First-principles data

Q: What does LDA give for WMo2 [P-3m1]?
A: The electronic DOS in a window of about ±0.2 eV centered on the Fermi energy is 0.578 states/eV per atom and the average band velocity magnitude at E_F is 7.413 10⁵ m/s.

Q: What does PW91 give for Al3As2PO12 [C2, #5]?
A: The theoretical E_gap is 4.14 eV.

Q: What does PET-OMat-S (machine-learned potential) give for body-centered cubic Nb?
A: The cell volume per atom is 18.3 Å^3/atom.
In experiments on Nb (Im-3m), the volume is 18.07 Å³/atom (diffraction).

Q: What does r²SCAN+rVV10 give for CsFeS2 [Immm] (+1.5% uniaxial strain along [010], other dimensions held)?
A: The hole effective mass m_h* harmonically averaged over directions is 1.430 m_0 and the largest atomic spin magnetic moment is 3.273 μB.

Q: What does WC give for GaAl3N4 [Pm] (+1.2% uniaxial strain along [100])?
A: The theoretical direct gap E_g,dir is 3.496 eV.
Experiment gives Al0.75Ga0.25N (alloy, wurtzite, P63mc) a band gap of 5.25 eV (film, 300 K, deep-UV photoluminescence).

Q: What does PBEsol give for ordered Sn0.375Si0.625 [P-43m, #215]?
A: The conduction-band effective mass is 0.17 m_0.

Q: What does PBEsol give for PbAl2SrO6 [P4/mmm, #123] (at 3 gigapascals)?
A: The electronic DOS in a window of about ±0.2 eV centered on the Fermi energy is 0.533 states/eV per atom.

Task: estimate the PBE result for NbCr2C3 [P-3m1, #164].
Answer: formation enthalpy -0.10 eV per atom

Task: estimate the PBE result for ordered Hf0.5Zr0.5SnS4 [C2/m, #12] (uniaxial [010] strain of +0.5%) (remark: doubtful).
Answer: hole effective mass m_h* harmonically averaged over directions 0.385 m_0

Task: estimate the PBEsol result for VO2 [I4/mmm, #139].
Answer: cell volume per atom 23.1 Å^3/atom
In the lab, VO2 (P21/c) shows a volume of 9.84 Å³/atom (diffraction).

Task: estimate the non-SCC DFTB (tight binding) result for SiO2 [P6222] (-1% biaxial strain in the (0001) plane).
Answer: cell volume per atom 12.9 Å^3/atom
When unstrained SiO2 (P6222) is measured, the volume is 13.23 Å³/atom (diffraction).

Q: What does PBE give for NbTaSe5 [I4mm, #107]?
A: The ρ_calc is 3.953 g/cm3, the mean distance to the closest neighbouring atom is 2.451 Å, the unit cell dimension a is 6.842 Å, the c-axis lattice parameter is 12.00 Å and the Se-site bond length averaged over the 2 nearest neighbours is 2.474 Å.

Q: What does PBE+D3(BJ) give for HfSSe [P3m1, #156]?
A: The Voigt–Reuss–Hill shear modulus is 27.43 GPa, the Hill-averaged Young's modulus is 66.36 GPa, the c11 is 132.2 GPa, the c12 is 25.50 GPa and the c13 is 8.59 GPa.

Q: What does PBE+U give for VBaSi3O9 [Cc, #9]?
A: The unit cell dimension a is 11.57 Å, the lattice parameter b is 6.713 Å, the c-axis lattice parameter is 9.859 Å and the lattice angle β of the conventional cell is 90.80 degrees.

Task: estimate the LDA result for ordered Zr0.5Ti0.5Si0.5Ge0.5 [Pmm2, #25] (remark: doubtful: it includes the strain energy of another functional's geometry).
Answer: formation enthalpy -0.57 eV per atom

Q: What does PBE give for Ca2ZnO2Cl2 [I4/mmm]?
A: The conduction-band effective mass is 0.38 m_0.

Task: estimate the PBEsol result for HfTiN2 [P-6m2] (remark: doubtful).
Answer: average band velocity magnitude at E_F 4.031 10⁵ m/s

Task: estimate the PBE result for HfGeSiO6 [P2] (remark: doubtful).
Answer: hole effective mass m_h* harmonically averaged over directions 2.605 m_0

Task: estimate the SevenNet-l3i5 (machine-learned potential) result for Sn4AgAuNi4 [Pm, #6].
Answer: incompressibility 102 GPa

Task: estimate the r²SCAN+rVV10 result for GeSe [P6_3/mmc, #194] (remark: doubtful: it includes the strain energy of another functional's geometry).
Answer: formation enthalpy -0.08 eV per atom
In experiments on GeSe (Pnma), the formation enthalpy is -50.3 kJ/mol, or -0.26066 eV/atom (298.15 K).

Task: estimate the PBEsol result for ZrWN2 [P-6m2] (+1% uniaxial strain along [0001]).
Answer: cell volume per atom 10.8 Å^3/atom

Q: What does r2SCAN give for Ti6BSnSi [P-6]?
A: The electronic DOS in a window of about ±0.2 eV centered on the Fermi energy is 0.544 states/eV per atom.

Task: estimate the PBE+U result for Cr4ZnCuO8 [F-43m, #216].
Answer: largest atomic spin magnetic moment 2.950 μB

Q: What does BLYP give for ScLa3O6 [R-3, #148] (under biaxial strain of -1.5% in the (11-20) plane)?
A: The theoretical E_gap is 4.11 eV.